Calculated properties

hexagonal V2InC [P63/mmc, no. 194], under biaxial strain of -1.5% in the (0001) plane; DFT-r2SCAN; N(E) within ~0.2 eV of EF 0.616 states/eV per atom; strain-induced change in total energy 6.460 meV per atom; average of the two in-plane principal stresses (tension taken as positive) -5.325 GPa
ZrSiC2 [P3m1]; GLLB-SC; direction-averaged hole mass mh (harmonic mean) 2.316 m₀
Ge2Si3 [R-3m]; DFT-PBE (remark: doubtful: the gap is so narrow that the bands may be inverted); direction-averaged hole mass mh (harmonic mean) 0.129 m₀
hexagonal Li8GeO6 [P63cm, no. 185]; PBE0@PBE; computed smallest direct gap 6.482 eV
rhombohedral TaGe2Sb [R3m, no. 160]; DFT-PBEsol; density ρ 9.224 g/cc; average distance from each atom to its closest neighbor 2.635 Å; a 3.672 Å; lattice parameter c 20.72 Å; Ta-site bond length averaged over the 7 nearest neighbours 2.760 Å
tetragonal CuBiOTe [P4/nmm, no. 129]; MS2; V/N 19.0 A^3/atom
cubic AgInSn [F-43m, no. 216]; PBE+D3(BJ); lowest ω_opt(Γ) (< 0 if imaginary) 72.83 cm-1
Ba2HfZrO6 [P4/mmm], -2.4% biaxial strain in the (110) plane, other dimensions held; DFT-PBEsol; low-frequency dielectric constant 46.3
orthorhombic CoMoSi4 [Cmmm, no. 65]; DFT-PBE; V/N 13.0 A^3/atom
monoclinic NiAl (nickel monoaluminide) [C2/m, no. 12]; DFT-r2SCAN; V/N 12.2 A^3/atom [experiment: NiAl (Pm-3m): volume 11.96 Å³/atom (diffraction)]
Ta3WTiC5 [Imm2]; PET-MAD-S 1.6 (machine-learned potential); lowest ω_opt(Γ) (< 0 if imaginary) -57.60 cm-1
trigonal ordered ZnSe0.5Te0.5 [P3m1, no. 156]; DFT-PBE; aggregate compressional wave velocity VP 3.913 km/s; polycrystalline shear wave velocity 2.122 km/s; Debye characteristic temperature from elastic data 236.8 K
LaSi2 [P6/mmm]; PET-OMat-S (machine-learned potential) (remark: without LO-TO splitting); highest optical phonon frequency at Γ 380 cm-1
tetragonal CaPbTe2 [P4/mmm, no. 123]; PET-OMAD-S (machine-learned potential) (remark: without LO-TO splitting); highest optical phonon frequency at Γ 149 cm-1
AlN (aluminium nitride), under biaxial strain of +0.75% in the (0001) plane; DFT-PBEsol; out-of-plane strain normal to (0001) -0.456 %
B2 CuZr, under biaxial strain of -3% in the (111) plane; DFT-PBE; avg. Fermi velocity vF 3.115 10⁵ m/s; spin polarization near the Fermi level -10.16 %; maximum site-projected spin moment 0.168 Bohr magnetons; strain-induced change in total energy 19.01 meV per atom; average of the two in-plane principal stresses (tension taken as positive) -5.389 GPa
monoclinic CuZn2O3 [C2, no. 5]; WC; magnetic moment 0.00 μB per atom
hexagonal zirconium monophosphide; PET-OMat-S (machine-learned potential) (remark: without LO-TO splitting); highest optical phonon frequency at Γ 372 cm-1
orthorhombic ordered W0.25Mo0.75S2 [Imm2, no. 44], under biaxial strain of +0.8% in the (010) plane; vdW-DF-cx; direction-averaged hole mass mh (harmonic mean) 0.637 m₀
PtZnAl4 [I422]; PET-OMAD-S (machine-learned potential) (remark: without LO-TO splitting); highest optical phonon frequency at Γ 312 cm-1
cubic PtCuIn [F-43m, no. 216]; DFT-PBEsol; bulk elastic modulus 134 GPa
trigonal WVSe2Te2 [P3m1, no. 156]; DFT-r2SCAN (remark: doubtful: it includes the strain energy of another functional's geometry); formation energy per atom -0.47 eV/atom
orthorhombic ordered Mg0.5Zn0.5F2 [Cmmm, no. 65]; GLLB-SC; effective mass of electrons 0.60 m₀
orthorhombic GaBAsSb [Pmm2, no. 25]; DFT-PBE; maximum first-shell bond length around arsenic 2.449 Å